Computed values

yttrium aluminum telluride (Y3AlTe6) (R-3, #148), keeping the Sc3AlTe6 lattice / HSE / theoretical smallest direct gap: 1.577 eV
FePt6Au (I4/mmm) / GGA-PBEsol / density: 19.80 g/cm³ / mean distance to the nearest neighbour: 2.759 Å / lattice constant a: 5.543 Å / lattice constant c: 7.769 Å / mean distance from the Au site to its 12 nearest neighbours: 2.763 Å
α-tin selenide, [100], [010] shear strain component = +2.4% / r2SCAN+rVV10 / mean electron mass: 0.20 m_e
Ni3Au6Sn2Bi intermetallic (P3m1, #156) / WC / density of states within about 0.4 eV of the Fermi level: 0.527 states/eV per atom
barium bismuth oxide (BaBi2O6) (P-31m, #162) / TASK (remark: doubtful) / hole mass (harmonic mean over directions): 2.273 m_e
In4AlP4Sb (Imm2, #44), +3% (001) biaxial strain, out-of-plane dimension fixed / GGA-PBEsol / onset of strong absorption (10 per μm): 1.674 eV / reflectance at 589 nm: 39.68 % / refractive index at 589 nm: 4.117 / refractive index at 193 nm: 0.963 / extinction coefficient at 193 nm: 2.280
iron nickel palladium antimonide (FeNi4PdSb) (P4/mmm, #123), keeping the FePt4PdSb lattice / GGA-PBEsol / net moment: 0.00 μB/atom
Zr5W3 intermetallic (P4/mmm, #123) / LAK / density of states within about 0.2 eV of the Fermi level: 1.330 states/eV per atom
tungsten tantalum selenide (WTa3Se8) (P-6m2, #187) / HSE06+D3(BJ) (remark: doubtful: it includes the strain energy of another functional's geometry) / energy of formation: -0.82 eV/atom
Pd3CoPtNi7 intermetallic (Pmm2, #25) / r²SCAN / volume: 12.2 Å³/atom
Fe2GaSi (P4/mmm) / MACE-MPA-0 (machine-learned potential) / shear modulus (Hill average): 96.96 GPa / Young's modulus (Hill average): 248.7 GPa / elastic constant C11: 318.0 GPa / elastic constant C12: 142.7 GPa / elastic constant C13: 143.9 GPa / elastic constant C33: 235.8 GPa
C2H2N2S2 (Pbca, #61), at 1.5 GPa / rVV10 / volume: 12.9 Å³/atom; vs expt.: C2H2N2S2 (Pbca) at ambient pressure: volume 14.53 Å³/atom (296 K, diffraction)
scandium titanium nitride (Sc3Ti5N8) (R-3m, #166), +2% strain along [1-100], no Poisson relaxation / N12 / density of states within about 0.4 eV of the Fermi level: 0.393 states/eV per atom
magnesium copper nitride (Mg3CuN) (Pm-3m, #221) / HSE / Poisson's ratio (Hill average): 0.235 / longitudinal speed of sound in a polycrystal: 6.666 km/s / transverse speed of sound in a polycrystal: 3.923 km/s / elastic Debye temperature: 524.1 K
K2Zn2STeSe (Cm), on the lattice of K2Cd2STeSe / PBEsol0 / theoretical smallest direct gap: 2.959 eV
C28H26Si2 (P-1, #2) / rVV10 (remark: doubtful: the cell isn't fully relaxed) / volume: 10.4 Å³/atom; vs expt.: volume 11.02 Å³/atom (296 K, diffraction)